First-principles data

C1 Cs1 N1 S1 (Pnma); PBEsol; cell volume per atom: 25.6 Å³ per atom; vs experiment: volume 26.31 Å³/atom (diffraction)